DFT results

ScNbMo2Fe2 (space group Imm2) was studied in GGA-PBEsol, where its V/N equals 14.9 A^3/atom. Ge4S2SeTe (space group Pm) (-2% biaxial strain in the (001) plane) was studied in DFT-LDA (remark: doubtful: this method may have relaxed the cell to another structure than the given one), where its V/N equals 21.0 A^3/atom. SnGe$_{2}$Te$_{3}$ (space group P4/mmm, no. 123) was studied in GGA-PBEsol, where its V/N equals 27.7 A^3/atom. TiFe$_{6}$Ge$_{6}$ (space group P6/mmm, no. 191) was studied in GGA-PBE, where its V/N equals 13.6 A^3/atom. Experiment gives it a volume of 13.37 Å³/atom (diffraction). Within PET-OMat-S (machine-learned potential), Cd4S2SeTe (space group R3m) (+2% biaxial strain in the (0001) plane) is found to have a V/N of 30.2 A^3/atom. Within r²SCAN, fcc gold is found to have a V/N of 17.8 A^3/atom. In experiments on Au (Fm-3m), the volume is 16.88 Å³/atom (293 K, diffraction). Within GGA-PBEsol, Ta$_{3}$SbO$_{10}$ (space group Pmm2, no. 25) (-1.2% uniaxial strain along [001]) is found to have a V/N of 13.7 A^3/atom. Within PET-OMAD-S (machine-learned potential), ZrTaCSi (space group R3m) (at 16 GPa) is found to have a V/N of 13.5 A^3/atom. Within GGA-PBEsol, CuBiF$_{4}$ (space group Cmmm, no. 65) is found to have a V/N of 15.2 A^3/atom. Pb2FeNbO6 (space group P4/mmm) was studied in PET-OMat-S (machine-learned potential), where its V/N equals 13.3 A^3/atom. Within GGA-PBE, Au2ZnGeS4 (space group I-42m) is found to have a V/N of 21.9 A^3/atom. ordered W$_{0.5}$Mo$_{0.5}$SSe (space group P$\bar{6}$m2, no. 187) (+3% biaxial strain in the (0001) plane) was studied in PET-OMat-S+D3(BJ) (machine-learned potential), where its V/N equals 19.5 A^3/atom. Within PET-OMat-S (machine-learned potential), ordered In$_{0.5}$Al$_{0.5}$P$_{0.5}$Sb$_{0.5}$ (space group R3m, no. 160) is found to have a V/N of 28.0 A^3/atom. Within GGA-PBEsol, GaAl3O6 (space group R-3) is found to have a V/N of 9.4 A^3/atom. Within r²SCAN, aluminum sulfide (space group R$\bar{3}$, no. 148) is found to have a V/N of 17.7 A^3/atom. Within GGA-PBEsol, Cr$_{3}$B$_{4}$ (space group Immm, no. 71) (+1.5% biaxial strain in the (100) plane) is found to have a V/N of 8.0 A^3/atom. In experiments on unstrained Cr3B4 (Immm), the volume is 8.20 Å³/atom (diffraction).